Simulation summary

According to r²SCAN, CeCu₂Si₂ in I4/mmm, No. 139 has a G of 78 GPa and a Young's modulus of elasticity of 190 GPa.
At the r²SCAN level, Ti3GeN2 in P63/mmc shows a computed bandgap of 0.00 eV.
According to r²SCAN, a (111)-oriented AgF₃Li surface in Cmmm, No. 65 has a surface energy γ of 0.42 J m⁻².
At the r²SCAN level, the (101) surface of Li4TiS4 in I-42m shows a surface energy γ of 0.37 J m⁻².
According to r²SCAN, Bi₂CoZr₆ in P6̄2m, No. 189 has a G of 63 GPa and a Young's modulus of elasticity of 160 GPa.
At the r²SCAN level, TiGeSb in P4/nmm shows a mass per unit volume of 7.13 g cm⁻³, an energy above the lowest-energy combination of other phases of -3 meV/atom, a crystal binding energy relative to isolated atoms of 4.15 eV per atom and an electronic density of states at the Fermi level N(E_F) of 0.41 per eV per atom.
At the r²SCAN level, Gd3RuO7 in Cmcm shows a maximum local magnetic moment of 6.88 Bohr magnetons, a net magnetization of 0.00 T and a FM stabilisation energy against the most favourable competing order of -8 meV per magnetic atom.
At the r2SCAN, harmonic level, Sc4SnS2 in Cmcm shows a r2SCAN frequency of the lowest optical mode at Γ (negative values denote imaginary frequencies) of 64 cm⁻¹, a highest q = 0 phonon frequency from the analytic part of the r2SCAN dynamical matrix of 378 cm⁻¹, a DFT (r2SCAN) frequency of the lowest-lying period-doubling lattice mode (imaginary taken as negative) of 41 cm⁻¹, a max. imag. phonon freq. (r2SCAN, listed as negative, 0 if none) of 0 cm⁻¹, a highest r2SCAN phonon frequency of 378 cm⁻¹ and a phonon DOS centroid (r2SCAN) of 208 cm⁻¹.
At the HSE06 level, N₄O₃Si₃Y₂ melilite shows a computed smallest direct gap of 4.80 eV.
At the r²SCAN level, IrNTi₃ in Imma, No. 74 shows a mass per unit volume of 8.56 g cm⁻³, an energy above the lowest-energy combination of other phases of -41 meV/atom, a crystal binding energy relative to isolated atoms of 6.50 eV per atom and an electronic density of states at the Fermi level N(E_F) of 0.34 per eV per atom.
At the r²SCAN level, a (101)-oriented AgSn₂Te₃ surface in Immm, No. 71 shows a surface energy γ of 0.32 J m⁻².
At the r²SCAN level, CdMgP₄Si₂ in I4̄, No. 82 shows a bulk modulus B_0 of 81 GPa.
According to HSE06, Pb₂SeTe in R3̄m, No. 166 has a computed smallest direct gap of 1.00 eV. As measured, PbSe0.5Te0.5 (alloy, Fm-3m) has a band gap of 0.3 eV (300 K, optical gap).
According to r²SCAN, LaSnZn in P6₃/mmc, No. 194 has a computed bandgap of 0.00 eV.
According to r2SCAN+rVV10, Cd₄SSe₃ in Pmn2₁, No. 31 has an E_f of -0.74 eV per atom.
According to r2SCAN+rVV10, CuSSb in Pnma, No. 62 has a magnetic moment per atom of 0.00 μB/atom.